DFT results

revPBE predicts that orthorhombic Ba2 Gd1 In1 Te5 (space group Cmc2_1) has a ΔE_f of -1.33 eV atom⁻¹.

DFT (r2SCAN) gives orthorhombic Ba2 In1 Se5 Y1 (space group Cmc2_1) a ΔE_f of -1.93 eV atom⁻¹.

optB88-vdW predicts that rhombohedral Cl1 O3 Rb1 (space group R3m) has a ΔE_f of -0.88 eV atom⁻¹. Experimentally, it has a formation enthalpy of -392.4 kJ/mol (298 K).

HSEsol gives tetragonal ZrAl3 a ΔE_f of -0.57 eV atom⁻¹. Measurements on it find a formation enthalpy of -196 kJ/mol (Knudsen effusion).

DFT (PBEsol) predicts that Li4GeS4 (space group Pnma) has a ΔE_f of -1.08 eV atom⁻¹.

r2SCAN0 gives trigonal Nb4 O15 Sr5 (space group P-3c1) a ΔE_f of -3.24 eV atom⁻¹.

DFT (PBE) gives orthorhombic Ag1 Cd2 Ga1 S4 (space group Pmn2_1) a ΔE_f of -0.58 eV atom⁻¹.

LAK predicts that orthorhombic C2 Ni1 Y1 (space group Amm2) has a ΔE_f of -0.29 eV atom⁻¹.